We ran GGA-PBE on a 2D sheet of Bi5Pb3SbTe12 (remark: doubtful: it includes the strain energy of another functional's geometry) and found that its enthalpy of mixing from the two-dimensional end members PbBi2Te4 and PbSb2Te4 of the same structure type is -0.191 meV atom⁻¹. When the (11-20) surface of EuGe2-type CaSi2 (P-3m1) (5.8 Å film) is calculated with GGA-PBEsol (remark: doubtful: it includes the strain energy of another functional's geometry), the surface energy per unit area is 0.97 J/m2. We ran GGA-PBEsol on the (11-20) surface plane of AlIn2Sb3 (P3m1) (6.8 Å thin film) and found that its surface energy per unit area is 0.50 J/m2. We ran GGA-PBE on a neutral lithium interstitial in ordered Ge0.2Si0.8 (Cm) (in the silicon-rich limit, using a cell of 30 atoms) and found that its energy of formation is 0.44 eV. We ran GGA-PBE on AlN4Sc2Y (C2/m) and found that its CBM effective mass is 0.30 m₀. We ran r²SCAN+rVV10 on AgCuTi4 (P4/mmm) and found that its computed VBM–CBM gap is 0.00 eV. When a substitutional arsenic impurity at the selenium site (site 3 of 3) in GaIn3Se3Te (P3m1) (As doping level: 8.33%) is calculated with PBE+D3(BJ) (remark: doubtful), the net μ_spin per cell is 0.143 μ_B and the largest atomic spin magnetic moment is 0.014 μ_B. We ran r²SCAN+rVV10 on HgMg2O4Zn (Amm2) and found that its average volume per atom is 13.6 Å3/atom. We ran GGA-PBEsol on the (001) surface plane of tetragonal rutile O2V (5.6 Å thin film) and found that its average DOS within approximately ±0.2 eV of the Fermi level is 0.500 states/eV per atom, its spin polarization P close to the Fermi level is 93.38 % and its largest atomic spin magnetic moment is 1.099 μ_B. When a neutral tungsten-on-molybdenum antisite in MoSSe3W (P3m1) (24-atom supercell, elemental reference states) is calculated with optB88-vdW (remark: doubtful: it includes the strain energy of another functional's geometry), the energy of formation is 0.14 eV. We ran GGA-PBEsol on Ge2PbSi2Sn (P1) and found that its average volume per atom is 25.9 Å3/atom. We ran GGA-PBEsol on Cd4SSeTe2 (Pmm2) and found that its average volume per atom is 29.9 Å3/atom. We ran r²SCAN on ordered Hf0.5Zr0.5C (P4/mmm) and found that its a-axis lattice constant is 3.304 angstrom and its cell parameter along the c axis is 4.673 angstrom. We ran LDA on the (100) surface plane of BaBiClO2 (Cmcm) (5.8 Å thin film) and found that its EA is 3.96 eV. When O7Sc2SiTi (Cm) is calculated with GGA-PBEsol (remark: doubtful), the CBM effective mass is 3.40 m₀. When a substitutional zinc impurity at the indium site (site 3 of 4) in ordered In0.625Sc0.375N (Cmm2) (Zn doping level: 10%) is calculated with GGA-PBEsol, the a-axis lattice constant is 6.919 angstrom, the b is 6.943 angstrom, the cell parameter along the c axis is 9.844 angstrom, the mean dopant-site bond length (CN = 4) is 2.052 angstrom and the per-atom volume change ΔV/V0 is -1.496 %. When the (100) surface plane of AlB2Mn2 MAB phase (Cmmm) (5.7 Å thin film) is calculated with GGA-PBEsol, the average DOS within approximately ±0.2 eV of the Fermi level is 0.548 states/eV per atom, the spin polarization P close to the Fermi level is -25.83 % and the largest atomic spin magnetic moment is 2.141 μ_B. We ran GGA-PBE on the (11-20) surface plane of AlTa (R-3m) (4.4 Å thin film) and found that its computed VBM–CBM gap is 0.00 eV. In the lab, bulk AlTa (phase not stated) shows a band gap of 0 eV (metallic, no gap). When the (010) surface plane of BrClCs2O6 (Cm) (9.6 Å thin film) is calculated with PBE+D4, the ionization energy is 6.49 eV. When Ti4Ni4Si3Ge (P-43m) is calculated with PBE0 (remark: doubtful: it includes the strain energy of another functional's geometry), the energy relative to the composition-weighted average of TiNiSi and TiNiGe in their F-43m forms is 0.212 meV atom⁻¹. When a substitutional silicon impurity at the gallium site (next to 1 In, 2 S and 1 Se) in Ga4In2S3Se3 (Cm) (Si doping level: 8.33%) is calculated with r²SCAN+D3(BJ), the a-axis lattice constant is 19.51 angstrom, the b is 3.767 angstrom, the cell parameter along the c axis is 8.284 angstrom, the mean dopant-site bond length (CN = 4) is 2.332 angstrom and the per-atom volume change ΔV/V0 is -0.211 %. When a neutral Si vacancy in Mg4SiGe (R-3m) (under +1.6% of biaxial strain in the (0001) plane ({111} on the underlying cubic axes), 24-atom cell, from the pure elements) is calculated with GGA-PBE, the energy of formation is 1.92 eV. When neutral interstitial aluminum in ordered AlAs0.5P0.5 (P3m1) (48-atom host supercell) is calculated with LDA, the maximum atomic displacement in the host lattice is 0.263 angstrom. When C49 Si2Ti (Cmcm) is calculated with GGA-PBEsol, the heat of formation is -0.67 eV atom⁻¹. As measured, Si2Ti (Fddd) has a formation enthalpy of -160 kJ/mol (mass spectrometry).